tetragonal SrTiO$_3$ by PBE => cell volume per atom 12.2 Å³/atom [lab value: volume = 11.84 Å³/atom (diffraction)]